Computed values

1. ZrHfSiO₆ in P2, under uniaxial strain of +1.5% in the [010] direction: DFT (PBEsol) length of lattice vector a 5.667 Å, lattice parameter b 6.481 Å, c lattice constant 5.698 Å, density ρ 3.507 g/cm³, mean NN distance 1.768 Å, shortest Si–neighbor distance in the first coordination shell 1.631 Å
2. AgP₂ in P2₁/c: DFT (PBE) calculated VBM–CBM gap 0.61 eV
3. TiMoSe2Te2, sheet: rVV10 near-Fermi-level density of states (DOS, window half-width ≈ 0.2 eV) 0.601 states/eV per atom
4. A15 Nb₃Al, biaxially strained by +0.5% in the (110) plane: DFT (PBEsol) near-Fermi-level density of states (DOS, window half-width ≈ 0.2 eV) 1.386 states/eV per atom, average in-plane stress (σxx + σyy)/2 (tensile > 0) -0.144 GPa
5. BiSbSe₂Te in R3m: PET-OMat-S+D3(BJ) (machine-learned potential) (remark: without LO-TO splitting) highest phonon wavenumber at q = 0 (without LO–TO splitting) 179 cm-1; vs expt.: highest zone-centre phonon = 186.6 cm⁻¹ (5 K, polarised Raman scattering)
6. Zr3V2N5 in Immm: r2SCAN meta-GGA near-Fermi-level density of states (DOS, window half-width ≈ 0.2 eV) 0.379 states/eV per atom, near-EF spin polarization 44.14 %, maximum spin magnetic moment on a single atom 2.018 Bohr magnetons
7. FeCoO₃ in R3̄: PBE+rVV10L magnetic moment 0.71 μB/atom
8. TaVO₅ in P2₁/m, biaxially strained by -1.2% in the (001) plane: DFT (PBE) CBM effective mass 2.30 m_0
9. ZrTaSi2 in Immm: DFT (PBEsol) formation enthalpy -0.45 eV per atom
10. EuPtGa₄ in P2₁/m: PBE+U formation enthalpy -0.59 eV per atom
11. V4GaS8 in F-43m, -1.2% uniaxial strain along [001]: DFT (PBE) maximum spin magnetic moment on a single atom 1.207 Bohr magnetons, strain-induced change in total energy 0.811 meV per atom, axial stress under uniaxial loading (tensile positive) -1.163 GPa; vs expt.: unstrained V4GaS8 (rhombohedral lacunar spinel, R3m): ordered moment = 0.22 μB (for V, 1.5 K, powder neutron diffraction)
12. MgMn2Se4 in Fd-3m, on the lattice of MgMn2S4: DFT-LDA mean NN distance 2.323 Å, average distance from the Se site to its 4 nearest neighbors 2.324 Å
13. CdSnS₃ in R3m, under uniaxial strain of +1.5% in the [11̄00] direction: PBE+D3(BJ) near-Fermi-level density of states (DOS, window half-width ≈ 0.2 eV) 0.227 states/eV per atom, strain-induced change in total energy 0.582 meV per atom, axial stress under uniaxial loading (tensile positive) 0.686 GPa
14. ordered Hf₀.₂₅Zr₀.₇₅C in P4/mmm, (001) biaxial strain, ε∥ = +1%, ε⊥ = 0: DFT (PBEsol) near-Fermi-level density of states (DOS, window half-width ≈ 0.2 eV) 0.150 states/eV per atom, strain-induced change in total energy 4.588 meV per atom, average in-plane stress (σxx + σyy)/2 (tensile > 0) 5.785 GPa
15. MgSnS3 in P1: MACE-MPA-0 (machine-learned potential) lowest zone-center optical phonon frequency (negative if imaginary) 53.12 cm-1
16. PbSnS₂ in R3̄m, biaxially strained by +1.5% in the (112̄0) plane: WC strain-induced change in total energy 3.477 meV per atom, average in-plane stress (σxx + σyy)/2 (tensile > 0) 1.608 GPa